Calculated properties

Measurements on unstrained Ni3Fe (Pm-3m) find a saturation moment per atom of 1.183 μB (magnetic induction). When Ni3Fe (space group Pmmn, #59) (+1.5% shear strain between [100] and [001]) is calculated with DFT-PBEsol, the net magnetic moment μ is 1.12 μ_B/atom.
We ran SevenNet-l3i5 (machine-learned potential) on CaSnHf2O6 (space group Amm2, #38) (remark: without LO-TO splitting) and found that its highest Γ-point phonon frequency is 739 cm-1.
In experiments on unstrained Rb2TeCl6 (Fm-3m), the volume is 29.77 Å³/atom (diffraction). When vacancy-ordered double perovskite Rb2TeCl6 (space group Fm-3m) (-3.6% biaxial strain in the (001) plane) is calculated with DFT (LDA), the cell volume per atom is 25.4 A^3/atom.
We ran WC on CdPbTe2 (space group P3m1, #156) and found that its average electron effective mass is 0.17 mₑ.
When iron oxychloride (space group P2/c, #13) (-1.5% uniaxial strain along [100]) is calculated with DFT-PBE (remark: doubtful: it includes the strain energy of another functional's geometry), the ΔE vs. the undeformed cell is -0.679 meV per atom.
We ran DFT (LDA) on CdZnSeTe (space group Pmm2) (+2% biaxial strain in the (001) plane) and found that its calculated E_gap is 0.55 eV.
When TiSn5N8 (space group F-43m, #216) is calculated with PET-OMAD-S (machine-learned potential), the Voigt–Reuss–Hill shear modulus is 100.1 GPa, the Hill-averaged Young's modulus is 254.4 GPa, the C11 is 291.5 GPa, the C12 is 131.9 GPa and the C44 is 116.4 GPa.
We ran DFT-PBEsol on Ti2TaMoSe8 (space group Pmm2, #25) (-1.2% biaxial strain in the (010) plane) and found that its average DOS within approximately ±0.4 eV of the Fermi level is 0.487 states/eV per atom.
We ran PET-OMAD-S (machine-learned potential) on RuPtCuAl3 (space group Pmmm, #47) (remark: without LO-TO splitting) and found that its highest Γ-point phonon frequency is 389 cm-1.
When Na2Mn3Te3O16 (space group C2, #5) is calculated with PBE+U, the lattice constant a is 9.381 Å, the lattice parameter b is 11.61 Å, the c-axis length is 6.781 Å and the cell angle beta (conventional cell) is 129.7 deg.
We ran MACE-MPA-0 (machine-learned potential) on PdPt3Si4 (space group Amm2, #38) and found that its Voigt–Reuss–Hill shear modulus is 69.73 GPa and its Hill-averaged Young's modulus is 185.4 GPa.
We ran HSE06@PBE on Cd2InAl3O8 (space group Cm, #8) and found that its calculated E_gap is 2.72 eV.